Crystal  Space group  Functional  Mean atomic volume [Å^3/atom]  expt.
Mg16NS15  Fmm2  r2SCANh  21.9  -
Ga3Ni4Y2  Cmce  r²SCAN  15.4  -
B2N3Ni2Tb3  I4/mmm  r²SCAN  12.2  -
ThSi2-type yttrium disilicide  -  r²SCAN  19.2  YSi2 (P6/mmm): volume 17.71 Å³/atom (diffraction)
Ca2PtO4  Cmmm  HSE  14.4  -
CaLaN  P4/nmm  r²SCAN  24.9  -
As3BiGa4  P-43m  HSE06+D3  24.0  -
MnTe2Y6  P-62m  r²SCAN  27.9  -